Calculated properties

Compound; Space group; System; Theory; Remark; Result; expt.
Mo3PtSSe4Te3; Pm; -; MACE-MPA-0 (machine-learned potential); doubtful: it includes the strain energy of another functional's geometry; energy of mixing from Mo4SSe4Te3 and Pt4SSe4Te3 in the Pm structure 17.41 meV/atom; -
Cs2Pt3S4; Fmmm; -; PET-OMat-S (machine-learned potential); -; volume 28.5 Å³/atom; volume 26.22 Å³/atom (diffraction)
GaN; -; film with its surfaces parallel to the (10-10) planes, with a thickness of about 8 Å; PBE0@PBE; -; electron affinity 3.35 eV; -
β-MoSi2; P6222; (0001) surface, 8.8 Å film; r2SCAN; -; work function 4.08 eV; MoSi2 (I4/mmm): work function 4.73 eV
InGa4(1 0 0); P4/nbm; 5.7 Å thin film; PBEsol; -; density of states within about 0.2 eV of the Fermi level 0.434 states/eV per atom; -
Hf2GeSi3(1 0 0); C2; 6.6 Å thin film; PBEsol; -; work function 4.14 eV; -
Cd3S2Se(11-20); P3m1; 8.5 Å thin film; PBEsol; -; ionization energy 5.97 eV; -
ZrSnS4(1 1 0); Imma; 7.6 Å thin film; PBE; -; ionization energy 6.17 eV; -
FePdNi(0 1 0); Imm2; 7.0 Å thin film; LDA; doubtful: it includes the strain energy of another functional's geometry; surface energy 2.69 J/m2; -
Nb2S3Te; Pmn21; two-dimensional structure, 4-layer stack; PBE+D3(BJ); -; "mean distance to the nearest neighbour 2.513 Å; height between the outermost atoms 22.82 Å; mean spacing of the layers 6.394 Å"; -
AlCu; -; film with its surfaces parallel to the (100) planes, ≈11 Å thick, Al → In substitution at the outermost Al sites; PBEsol; -; theoretical band gap 0.00 eV; -
Zr3CN; -; (0001) film, about 10 Å thick, with O for the outermost C; PBE; -; density of states within about 0.2 eV of the Fermi level 0.795 states/eV per atom; -
In4Sb3As; P3m1; Sn_In (site 4 of 4), substituted fraction x = 1/16; PBEsol; -; density of states within about 0.4 eV of the Fermi level 0.112 states/eV per atom; -
Pt2Mo-type VNi2(0 0 1); Immm; 7.5 Å thin film; r2SCAN; doubtful: it includes the strain energy of another functional's geometry; surface energy 2.98 J/m2; -
MgZn4S5; -; film with its surfaces parallel to the (11-20) planes, slab thickness of about 8 Å, indexed in the ordered cell, S atoms nearest the surface replaced with O; revPBE; -; ionization energy 5.43 eV; -
Cd2Zn2Se3S; Fmm2; -; PET-OMat-S (machine-learned potential); -; energy of formation -0.67 eV/atom; -